{"formula": "NiO8SnV2", "sg": "C2/m", "xc": "GGA-PBE", "max. atomic spin moment m_s [μB]": 1.538}
{"formula": "CoGeO3", "sg": "C2/c", "case": "ferromagnetic order", "xc": "PBE0", "max. atomic spin moment m_s [μB]": 2.732, "experiment": "CoGeO3 (C2/c): ordered moment 2.86 μB (single crystal, for Co, 3 K, single-crystal neutron diffraction)"}
{"formula": "FeS6Ta3", "sg": "P6_322", "case": "uniaxial strain ε = -1.5% along [0001]", "xc": "HSE", "max. atomic spin moment m_s [μB]": 1.237}
{"formula": "Co10LaNd", "sg": "Pmmm", "case": "-0.5% biaxial strain parallel to (100)", "xc": "GGA-PBE", "max. atomic spin moment m_s [μB]": 2.671, "elastic strain energy [meV per atom]": 14.09, "half-trace of the in-plane stress tensor (compression negative) [GPa]": -0.798}
{"formula": "perovskite CrO3Y", "case": "-1.5% (001) biaxial strain, out-of-plane dimension fixed", "xc": "WC", "remark": "not the ground state", "max. atomic spin moment m_s [μB]": 2.649, "experiment": "unstrained CrO3Y (orthorhombic perovskite, Pnma): ordered moment 2.45 μB (for Cr, 12 K, neutron powder diffraction)"}
{"formula": "BEu2FN2", "sg": "Pnma", "xc": "PBE+U", "max. atomic spin moment m_s [μB]": 6.730}
{"formula": "EuFe4Si2", "sg": "P4_2/mnm", "xc": "PBE+U", "max. atomic spin moment m_s [μB]": 6.680}
{"formula": "monoclinic MnS4Sb2", "case": "+1.5% (001) biaxial strain, out-of-plane dimension fixed", "xc": "HSEsol", "max. atomic spin moment m_s [μB]": 4.475}